Calculated properties

With PET-OMat-S (machine-learned potential), we obtain for TaWN2 in P3m1, No. 156 (biaxial ε_∥ = +3%, (11-20) plane) a volume of 12.8 Å³/atom. Calculations on Li12Mn4SO11 in Amm2, No. 38 with GGA-PBEsol (remark: not the ground state) yield a volume of 10.5 Å³/atom. With r2SCAN meta-GGA, we obtain for SnSiO4 in Cmmm, No. 65 a volume of 9.9 Å³/atom. With rVV10, we obtain for W3MoO8 in P-6m2 a volume of 11.7 Å³/atom. With MACE-MPA-0 (machine-learned potential), we obtain for TiReFeNi in P4mm, No. 99 a volume of 13.1 Å³/atom. Calculations on SnSiGe2 in Cm (-1% uniaxial strain along [100]) with GGA-PBE yield a volume of 25.7 Å³/atom. Calculations on Zn7S4Se3 in R3m, No. 160 (biaxial ε_∥ = +1.2%, (0001) plane) with MACE-MPA-0 (machine-learned potential) yield a volume of 22.1 Å³/atom. Experiment gives Rb2S (Fm-3m) at ambient pressure a volume of 37.31 Å³/atom (diffraction). Calculations on antifluorite Rb2S (at 1.5 GPa) with GGA-PBE yield a volume of 37.0 Å³/atom.